Simulation summary

formula & space group & system & theory & remark & result & expt. \\
\hline
PbSb$_{2}$Te$_{4}$ & R-3m & +3% biaxial strain parallel to (0001) & PBEsol0 & - & theoretical E$_{g}$ 0.8 eV & - \\
AlBN$_{2}$ & Pmm2 & external pressure of 1 GPa & DFT (LDA) & - & mean atomic volume 11 Å3/atom & - \\
Cu$_{2}$InAlO$_{4}$ & P-3m1 & - & DFT-PBE & - & heat of formation -1.5 eV per atom & - \\
FeCoPt & P3m1 & - & DFT-r2SCAN & - & density of states N(E) averaged over approximately E$_{F}$ ± 0.2 eV 0.908 states/eV per atom; average v$_{F}$ 3.301 10⁵ m/s; spin polarisation of the electronic states near the Fermi level -65.49 %; highest spin magnetic moment among all atomic sites 3.035 μ_B & - \\
CaMn$_{2}$SbBi & P3m1 & - & PET-OMat-S (machine-learned potential) & - & Hill-averaged shear modulus G$_{H}$ 13.96 GPa; VRH-averaged elastic modulus E 36.38 GPa; c$_{11}$ 56.58 GPa; c$_{12}$ 20.81 GPa; c$_{13}$ 16.60 GPa; c$_{33}$ 56.24 GPa & - \\
WCr3O8 & Pm & -0.5% biaxial strain in the (001) plane & DFT-PBE & - & mean atomic volume 11 Å3/atom & - \\
PbRu$_{2}$NbO$_{6}$ & P4/mmm & - & DFT-r2SCAN & - & theoretical E$_{g}$ 0.0 eV & - \\
MnFe$_{2}$PtNi$_{8}$ & P4mm & - & DFT (LDA) & - & theoretical E$_{g}$ 0.0 eV & - \\
MnCo & P-6m2 & uniaxially strained by +1.5% along [0001] & DFT-PBEsol & without LO-TO splitting & highest phonon wavenumber at q = 0 (without LO–TO splitting) 301 cm-1 & - \\
Hf$_{5}$N$_{5}$O$_{2}$ & C2/m & uniaxially strained by -0.5% along [010] & DFT-r2SCAN & - & a 10.36 Å; b 3.036 Å; lattice constant c 9.072 Å; density ρ 12.02 g/cm3; mean distance to the closest neighbouring atom 2.158 Å; shortest Hf–neighbor distance in the first coordination shell 2.103 Å & - \\
RuIrCo$_{2}$ & C2/m & uniaxially strained by +0.8% along [010] & PET-OMat-S (machine-learned potential) & - & mean atomic volume 13 Å3/atom & - \\
In$_{3}$AlN$_{4}$ & Cm & - & DFT (LDA) & - & heat of formation -0.5 eV per atom & - \\
NbWSi4 & Amm2 & +2.4% biaxial strain in the (010) plane & DFT-r2SCAN & - & theoretical E$_{g}$ 0.0 eV & - \\
Ga$_{2}$PAs & Cmm2 & - & DFT-PBEsol & - & orientationally averaged effective hole mass (harmonic average) 0.146 m_0 & - \\
InNbS$_{4}$ & P-6m2 & uniaxially strained by +2% along [11-20] & PBE+D3(BJ) & - & mean transverse normal strain -0.807 % & - \\
TaNbPt6 & P4/mmm & - & PET-OMat-S (machine-learned potential) & without LO-TO splitting & highest phonon wavenumber at q = 0 (without LO–TO splitting) 186 cm-1 & - \\
W$_{3}$MoSi$_{8}$ & C2/m & biaxially strained by +3% in the (001) plane, cell otherwise fixed & DFT-PBEsol & - & density of states N(E) averaged over approximately E$_{F}$ ± 0.4 eV 0.146 states/eV per atom; E$_{strained}$ − E$_{unstrained}$ 39.52 meV per atom; average in-plane normal stress (+ tensile, − compressive) 14.80 GPa & - \\
W$_{3}$MoGeSi$_{7}$ & Cm & +2.4% biaxial strain parallel to (001) & DFT (LDA) & - & theoretical E$_{g}$ 0.0 eV & - \\
NaAuSe & Cmme & - & rev-vdW-DF2 & doubtful: it includes the strain energy of another functional's geometry & heat of formation -0.4 eV per atom & - \\
rutile hafnium oxide & - & uniaxially strained by +1% along [110] & CHGNet 0.3.0 (machine-learned potential) & - & mean atomic volume 13 Å3/atom & unstrained HfO2 (P21/c): volume = 11.53 Å³/atom (diffraction) \\
Na$_{3}$RbF$_{4}$ & Cmmm & - & PET-MAD-S 1.6 (machine-learned potential) & without LO-TO splitting & highest phonon wavenumber at q = 0 (without LO–TO splitting) 334 cm-1 & - \\
SnGe & F-43m & external pressure of 3 GPa & DFT (LDA) & - & electronic density of states at the Fermi level N(E$_{F}$) 0.016 states/eV per atom & - \\
CsSnI$_{2}$Br & P4/mmm & +1.6% biaxial strain parallel to (001) & DFT (LDA) & without LO-TO splitting & highest phonon wavenumber at q = 0 (without LO–TO splitting) 75 cm-1 & - \\
In$_{4}$GaAl$_{3}$N$_{8}$ & Cm & - & DFT-PBE & - & a 22.57 Å; b 3.347 Å; lattice constant c 5.848 Å; density ρ 5.611 g/cm3; mean distance to the closest neighbouring atom 1.986 Å; conventional-cell β 104.6 ° & - \\
HfTaSSe$_{3}$ & P3m1 & - & PBE+D3(BJ) & - & mean atomic volume 22 Å3/atom & - \\
Au4In7Sb & R3m & - & rSCAN & - & theoretical E$_{g}$ 0.0 eV & - \\
Sn$_{2}$Mo$_{2}$S$_{7}$Se & P3m1 & lattice fixed to that of Sn$_{2}$Ge$_{2}$S$_{7}$Se & rev-vdW-DF2 & - & mean distance to the closest neighbouring atom 2.539 Å; average of the 6 shortest interatomic distances from the Mo site 2.490 Å & - \\
Na$_{2}$MnZnF$_{6}$ & P4/mmm & - & PBE+U & - & heat of formation -2.8 eV per atom & - \\
SrIn$_{2}$Se$_{4}$ & Cccm & - & DFT-PBEsol & - & orientationally averaged effective hole mass (harmonic average) 0.624 m_0 & - \\
tin disulfide & - & nanosheet, uniaxial strain of +1.6% parallel to the shortest primitive vector & WC & - & VBM depth below vacuum 6.8 eV & - \\
Ga3PAs2 & Imm2 & - & TPSS & - & electron effective mass 0.05 m_0 & - \\
TaTi$_{2}$VSi$_{4}$ & Pmm2 & external pressure of 4 GPa & DFT-PBEsol & - & mean atomic volume 14 Å3/atom & - \\